Simulation summary

Ba1 Ge1 Zn1 (Cmcm) was studied in r2SCAN, where its volume equals 28 Å³/atom. Experimentally, Ba1 Ge1 Zn1 (P63/mmc) has a volume of 27.68 Å³/atom (diffraction).